Computed values

According to r²SCAN, Mg<sub>2</sub>CdS<sub>2</sub>Se (No. 160) (at a pressure of 2 GPa) has an average volume per atom of 23.9 Å³ per atom.

At the GGA-PBEsol level, CuSrF<sub>4</sub> (No. 140) shows a maximum local spin moment of 0.709 μB.

According to HSE12, Ga<sub>2</sub>Ag<sub>2</sub>LaSr (No. 164) (remark: doubtful: it relaxed to a cell whose proportions differ from the given one's by over 8%) has a calculated E<sub>g</sub> of 0.00 eV.

At the GGA-PBEsol level, Ti<sub>2</sub>CO (No. 141) shows a density of states N(E) averaged over approximately E<sub>F</sub> ± 0.2 eV of 0.379 states/eV per atom, a Voigt–Reuss–Hill shear modulus of 167.8 GPa, a Young's modulus E in the Hill approximation of 409.6 GPa, a stiffness matrix element C11 of 572.0 GPa, a stiffness matrix element C12 of 114.0 GPa and a stiffness matrix element C13 of 104.6 GPa.

According to HSE06, BaGa2Te4 (Cccm) has a ΔE<sub>f</sub> of -0.95 eV atom⁻¹.

According to r²SCAN, BeCd3SeTe3 (Cm) (on the lattice of BeZn3SeTe3) has an average high-frequency dielectric constant of 7.426 and a n<sub>∞</sub> (orientational average) of 2.725.

At the DD-r2SCANH level, TiZr<sub>2</sub>S<sub>3</sub>H<sub>3</sub>Br<sub>3</sub> (No. 8) shows a calculated minimum direct band gap of 2.608 eV.

At the r²SCAN level, ZnCdMg<sub>4</sub>O<sub>6</sub> (No. 164) (uniaxially strained by -0.8% along [0001]) shows a strain energy per atom of 0.642 meV per atom and a uniaxial stress σ (positive in tension) of -2.392 GPa.

According to HSE06, SnCaSb<sub>2</sub>O<sub>8</sub> (No. 65) has a calculated E<sub>g</sub> of 2.65 eV.

At the r²SCAN level, PtZr<sub>2</sub>H<sub>2</sub> (No. 139) shows a ρ<sub>calc</sub> of 9.696 g/cc, an average distance from each atom to its closest neighbor of 2.264 Å, a lattice constant a of 3.262 Å, a cell length c of 12.21 Å and a mean distance between the platinum site and the 20 closest atoms of 3.187 Å.

At the HSE06 level, LiKCsSb (No. 160) shows a calculated minimum direct band gap of 0.662 eV.

According to r²SCAN, ordered Mg<sub>0.25</sub>Hg<sub>0.75</sub>Te (No. 160) has a ΔE<sub>f</sub> of -0.41 eV atom⁻¹.

At the LDA level, Be<sub>2</sub>TeO (No. 115) shows a density of states N(E) averaged over approximately E<sub>F</sub> ± 0.4 eV of 0.065 states/eV per atom.

According to PET-OMAD-S (machine-learned potential), MoW<sub>2</sub>V<sub>2</sub>Ta (No. 38) (remark: without LO-TO splitting) has a highest phonon wavenumber at q = 0 (without LO–TO splitting) of 291 1/cm.

At the HSE12 level, OsThH<sub>6</sub> (No. 166) (+1% equibiaxial strain in (10-10)) shows a calculated E<sub>g</sub> of 3.58 eV.

According to HSE06, monoclinic Cu<sub>2</sub>SiS<sub>3</sub> (+3.6% [001] uniaxial strain, lateral dimensions fixed) has a calculated E<sub>g</sub> of 2.18 eV. Experiment gives unstrained Cu2SiS3 (Cc) a band gap of 2.56 eV (powder).

According to PET-OMAD-S (machine-learned potential), FeMn<sub>3</sub> (No. 221) has a transverse sound velocity v<sub>t</sub> of the polycrystalline aggregate of 3.723 km s⁻¹ and a Debye temperature derived from elastic moduli of 571.0 K.

According to SCAN+rVV10, NaICl2 (P63/mmc) has a harmonic mean of the directional hole effective masses of 1.326 m_e.

According to PET-OMat-S (machine-learned potential), La4NiPt3Zn2 (Cm) has a ΔE<sub>f</sub> of -0.81 eV atom⁻¹.

According to GGA-PBEsol, delafossite CuYO<sub>2</sub> (No. 166) (remark: doubtful: it relaxed to a cell whose proportions differ from the given one's by over 8%) has a highest zone-center phonon frequency of the computed cell of 675.4 1/cm.

At the GGA-PBEsol level, LaBa<sub>3</sub>N<sub>4</sub> (No. 139) shows an average volume per atom of 20.7 Å³ per atom.

At the WC level, Pt<sub>2</sub>KCs<sub>3</sub>H<sub>4</sub> (No. 115) shows an average volume per atom of 27.3 Å³ per atom.

At the BEEF-vdW level, YCdRbF<sub>6</sub> (No. 149) shows an average volume per atom of 21.1 Å³ per atom.

At the optB88-vdW level, RhCdTlCl<sub>6</sub> (No. 149) shows a harmonic mean of the directional hole effective masses of 1.923 m_e, a Voigt–Reuss–Hill shear modulus of 7.40 GPa, a Young's modulus E in the Hill approximation of 20.04 GPa, a stiffness matrix element C11 of 44.73 GPa and a stiffness matrix element C12 of 27.95 GPa.

At the DD-RSH-CAM level, CdI2-type vanadium diiodide (No. 164) shows a maximum local spin moment of 2.853 μB.

According to r2SCAN-L, Mg2Zn2S3Se (Pm) (+1.6% uniaxial strain along [010], other dimensions held) has a strain energy per atom of 1.527 meV per atom and a uniaxial stress σ (positive in tension) of 1.556 GPa.

At the HSE06 level, AlBP2 (R3m) (+1% uniaxial strain along [0001]) shows a calculated minimum direct band gap of 2.429 eV.

According to r²SCAN, Mo<sub>2</sub>W<sub>4</sub>C<sub>3</sub>Si<sub>3</sub> (No. 156) has an average volume per atom of 12.5 Å³ per atom.

At the WC level, Zn<sub>2</sub>HgMgSe<sub>4</sub> (No. 115) (-1.5% equibiaxial strain in (001)) shows a lowest optical-branch frequency at the BZ center (negative for an imaginary mode) of 22.55 1/cm.

At the PET-MAD-S 1.6 (machine-learned potential) level, AlIn<sub>6</sub>As<sub>6</sub>Sb (No. 160) shows an average volume per atom of 28.5 Å³ per atom.

According to LMBJ, Li3TaO4 (C2/m) (-2% biaxial strain in the (001) plane) has a calculated E<sub>g</sub> of 3.96 eV. In experiments on unstrained Li3TaO4 (alloy, Fm-3m), the band gap is 4.65 eV.

According to GGA-PBEsol, ZnN<sub>6</sub> (No. 5) has a Debye temperature derived from elastic moduli of 236.8 K.